Computed values

[DFT (LDA)] Ge2N2S in Cmc21: cell volume per atom = 15.4 Å3/atom
[DFT (PBEsol)] Pb4SSe3 (010) in C2/m, 10.7 Å thick film: E_surf = 0.49 J/m²
[DFT (PBEsol)] Ti2Nb2CN3 (110) in P4mm, 10.8 Å thick film: E_surf = 1.43 J/m²
[DFT (r2SCAN)] BaSn5Te6 in C2/m, neutral Te-site vacancy (site 1 of 2), supercell of 36 atoms: average outward movement of the atoms coordinating the defect site = -0.318 Å, largest host-atom relaxation distance = 0.929 Å
[hybrid DFT (HSE06)] Ca4MgTe5 (11-20) in R-3m, 8.8 Å thick film: ionization energy = 4.96 eV
[DFT (LDA)] BiTeSe4 in P-1, 2D slab, number of layers: 2: work function Φ = 5.68 eV
[r2SCAN+SOC] Co2AuTe4 in I4_1/amd, Br substitutional on Te, 1 out of 16: N(E) within ~0.4 eV of E_F = 0.318 states/eV per atom
[DD-r2SCANH] 4H-SiC in P63mc, Mn substituting for Si (site 2 of 2), 1 in 16: calculated largest E_g near the Fermi energy = 0.439 eV, calculated HOMO-LUMO gap = 0.218 eV, net spin magnetisation per cell = 3 Bohr magnetons, largest atomic spin magnetic moment = 3.337 Bohr magnetons; vs experimental value: undoped SiC (4H polytype, P63mc): band gap = 3.26 eV
[MACE-MPA-0 (machine-learned potential)] TaNbN in P-3m1: Hill shear modulus = 72.26 GPa, E_VRH = 199.6 GPa, C11 = 397.8 GPa, C12 = 172.4 GPa, C13 = 226.6 GPa, C33 = 520.5 GPa
[HISS] TiNb4C4 in I4/m: N(E) within ~0.4 eV of E_F = 0.261 states/eV per atom
[hybrid DFT (HSE06)] CaHfNi2 in P4/mmm, Cd substitutional on Ca, Cd doping level: 25%: N(E) within ~0.4 eV of E_F = 0.422 states/eV per atom
[DFT (PBEsol)] V2TiGa2 in P4/mbm: cell volume per atom = 14.4 Å3/atom